First-principles data

tetragonal LaEuPo2 (P4/mmm) / PBEsol / theoretical density: 8.409 g/cm³ / mean nearest-neighbor separation: 3.270 angstrom / avg. distance from Eu to its 6 NNs: 3.271 angstrom / avg. distance from La to its 6 NNs: 3.271 angstrom
Ta3VPt4 (I4/mmm) / r²SCAN / theoretical density: 18.25 g/cm³ / mean nearest-neighbor separation: 2.772 angstrom / cell length a: 5.545 angstrom / cell parameter along the c axis: 8.134 angstrom / avg. distance from V to its 12 NNs: 2.807 angstrom / avg. distance from Ta to its 12 NNs: 2.807 angstrom
orthorhombic Cu2Ir intermetallic (Cmcm) / r²SCAN / theoretical density: 13.99 g/cm³ / mean nearest-neighbor separation: 2.544 angstrom / cell length a: 7.869 angstrom / length of lattice vector b: 4.471 angstrom / cell parameter along the c axis: 4.309 angstrom / average of the 14 shortest interatomic distances from the Ir site: 2.763 angstrom
orthorhombic Al3P2As (Pmm2) / r²SCAN / theoretical density: 2.830 g/cm³ / mean nearest-neighbor separation: 2.388 angstrom / cell length a: 3.920 angstrom / length of lattice vector b: 11.77 angstrom / cell parameter along the c axis: 5.540 angstrom / average of the 4 shortest interatomic distances from the Al site: 2.401 angstrom
vacancy-ordered double perovskite Cs2HfBr6 (Fm-3m) / HSE06 / theoretical density: 4.431 g/cm³ / mean nearest-neighbor separation: 2.912 angstrom / cell length a: 11.15 angstrom / average distance from the Br site to the atoms in its nearest-neighbour shell: 2.617 angstrom; vs measured: a = 10.91 Å (K2PtCl6 type)
monoclinic In3P2Sb (Cm) / r²SCAN / theoretical density: 5.088 g/cm³ / mean nearest-neighbor separation: 2.602 angstrom / cell length a: 22.49 angstrom / length of lattice vector b: 4.327 angstrom / cell parameter along the c axis: 7.513 angstrom / cell angle beta (conventional cell): 109.4 degrees
Zn3Ga3SbAs2S3 (Cm) / r²SCAN / theoretical density: 4.803 g/cm³ / mean nearest-neighbor separation: 2.392 angstrom / cell length a: 6.906 angstrom / length of lattice vector b: 11.97 angstrom / cell parameter along the c axis: 6.863 angstrom / cell angle beta (conventional cell): 109.5 degrees
rhombohedral Cd7S4Te3 (R3m) / r²SCAN / theoretical density: 5.248 g/cm³ / mean nearest-neighbor separation: 2.633 angstrom / cell length a: 4.358 angstrom / cell parameter along the c axis: 74.91 angstrom / average of the 4 shortest interatomic distances from the Cd site: 2.677 angstrom
monoclinic Cu2Ge4Sb5As (Cm) / r²SCAN / theoretical density: 5.713 g/cm³ / mean nearest-neighbor separation: 2.492 angstrom / cell length a: 7.327 angstrom / length of lattice vector b: 12.63 angstrom / cell parameter along the c axis: 7.325 angstrom / cell angle beta (conventional cell): 109.2 degrees
tetragonal scandium yttrium nitride (Sc5Y3N8) (P4mm) / HSE06 / theoretical density: 4.966 g/cm³ / mean nearest-neighbor separation: 2.234 angstrom / cell length a: 4.666 angstrom / cell parameter along the c axis: 9.269 angstrom / average of the 6 shortest interatomic distances from the Y site: 2.363 angstrom
monoclinic molybdenum phosphide (MoP2) (C2/m) / r²SCAN / theoretical density: 5.970 g/cm³ / mean nearest-neighbor separation: 2.391 angstrom / cell length a: 8.478 angstrom / length of lattice vector b: 3.170 angstrom / cell parameter along the c axis: 7.491 angstrom / cell angle beta (conventional cell): 119.2 degrees; vs measured: c = 7.472 Å (X-ray diffraction, on the paper's own axes)
Ag2CdSnTe4 (I-42m) / r²SCAN / theoretical density: 5.851 g/cm³ / mean nearest-neighbor separation: 2.792 angstrom / cell length a: 6.458 angstrom / cell parameter along the c axis: 13.03 angstrom / average of the 4 shortest interatomic distances from the Sn site: 2.795 angstrom